Calculations on ZnPt [P-6m2] with r2SCAN yield a mean atomic volume of 14.5 Å3/atom. In the lab, ZnPt (P4/mmm) shows a volume of 14.40 Å³/atom (diffraction).
Calculations on rock-salt calcium telluride [Fm-3m, No. 225] with PBEsol yield a mean atomic volume of 31.1 Å3/atom. Measurements on it find a volume of 31.93 Å³/atom (diffraction).